NbWHf2O8 (Pm) by vdW-DF -> average DOS within approximately ±0.4 eV of the Fermi level 0.421 states/eV per atom
Sn2Si4C5Ge (Pm) by vdW-DF-cx -> average DOS within approximately ±0.4 eV of the Fermi level 0.095 states/eV per atom
CuBiCl4 (C2/m) by LDA (remark: doubtful) -> hole effective mass (harmonic mean over directions) 2.022 m_e
AgCrP2Se6, nanosheet, +3.6% uniaxial strain in its plane, at right angles to a shortest lattice vector, other dimensions held by PBEsol -> E_vac − E_CBM 4.61 eV
MgCd3Se2Te2 (P3m1) by PBE+D3 -> hole effective mass (harmonic mean over directions) 0.221 m_e
Ni4TiSiO8 (F-43m) by r²SCAN -> cell volume per atom 9.8 Å³/atom
Cu3AgCl4 (P-43m) by r²SCAN -> formation energy from the elements -0.55 eV per atom
NaYBi (I4/mmm), -4.5% biaxial strain in the (001) plane by PBEsol -> computed band gap 0.00 eV
BaPbSn2O6 (Amm2) by SevenNet-l3i5 (machine-learned potential) -> cell volume per atom 14.5 Å³/atom
CuPt-type GaAs0.5Sb0.5 by PBE -> elastic tensor component C44 29.68 GPa, ν_H 0.237, empirical Vickers hardness estimate 4.917 GPa, polycrystalline P-wave velocity 4.263 km/s, v_t (polycrystal) 2.504 km/s, elastic Debye temperature θ_D 275.9 K
Pd3P (Pnma), +0.8% uniaxial strain along [010] by PET-OMAD-S (machine-learned potential) -> cell volume per atom 14.2 Å³/atom [measured: unstrained Pd3P (Pnma): volume 14.35 Å³/atom (diffraction)]
wurtzite MgS (P63mc) by RPBE+D3 -> computed band gap 3.45 eV
In4GaAs2P3 (I-4m2) by SevenNet-0 (machine-learned potential) -> bulk modulus 55 GPa
Ta5N6 (P63/mcm) by LDA (remark: doubtful) -> average DOS within approximately ±0.4 eV of the Fermi level 0.276 states/eV per atom
cubic LaScO3 by SevenNet-0 (machine-learned potential) -> E − E(P3m1) 1.69 meV/atom
Rb7VAs4 (Pmn21) by PBE -> net spin moment 0.00 μB/atom
Mo2V2S7Te (P3m1), +2% biaxial strain in the (0001) plane by PBE+D3(BJ) -> net spin moment 0.12 μB/atom
Au (I4/mmm) by PBEsol -> average DOS within approximately ±0.2 eV of the Fermi level 0.286 states/eV per atom, avg. Fermi velocity v_F 13.64 10⁵ m/s, elastic tensor component C11 157.0 GPa, elastic tensor component C12 164.3 GPa, elastic tensor component C13 161.7 GPa, elastic tensor component C33 234.9 GPa
SnSi2O6 (C222), on the lattice of GeSi2O6 by AM05+U -> computed min. direct gap 3.577 eV
InGa5N6 (R3) by rev-vdW-DF2 -> hole effective mass (harmonic mean over directions) 0.329 m_e
Zn2SnGeO6 (R3) by MACE-MPA-0+D3(BJ) (machine-learned potential) -> elastic tensor component C44 81.29 GPa, ν_H 0.305, polycrystalline P-wave velocity 6.858 km/s, v_t (polycrystal) 3.629 km/s, elastic Debye temperature θ_D 549.5 K
Mg3Zn4O7 (R3m), -1% biaxial strain in the (11-20) plane by PBE -> electron effective mass m* 0.24 m_e
Hf2Zr4Ni3Pt3Ge6 (P-4m2), +0.75% shear strain between [100] and [001] by PBEsol -> electron effective mass m* 0.60 m_e
TaTiSi2 (Cmmm), -2% biaxial strain in the (001) plane by PET-OMat-S (machine-learned potential) -> cell volume per atom 15.1 Å³/atom
Ti2N2IBr (Pmm2) by PBE+D3(BJ) (remark: doubtful) -> shear modulus (VRH average) 33.17 GPa, Hill Young's modulus E_H 80.42 GPa, ν_H 0.212
Sr2TiNbO6 (P4/mmm) by PBEsol -> cell volume per atom 12.4 Å³/atom
ScSbI6 (R3) by PET-MAD-S 1.6+D3(BJ) (machine-learned potential) (remark: without LO-TO splitting) -> ω_max(Γ) 209 cm-1
MoS2, nanosheet, +1.6% uniaxial strain in its plane, at right angles to a shortest lattice vector by PBE -> computed min. direct gap 1.604 eV
YIn3Te4 (I422) by r2SCAN+rVV10 -> average DOS within approximately ±0.2 eV of the Fermi level 0.397 states/eV per atom
Cd2SSe (R-3m), at 2 GPa by WC (remark: doubtful) -> average DOS within approximately ±0.2 eV of the Fermi level 0.129 states/eV per atom
NaCoO2 (P-3m1) by MACE-MPA-0+D3(BJ) (machine-learned potential) -> cell volume per atom 9.6 Å³/atom
WNb2Mo3Co7 (R3m) by SevenNet-l3i5 (machine-learned potential) -> bulk modulus 234 GPa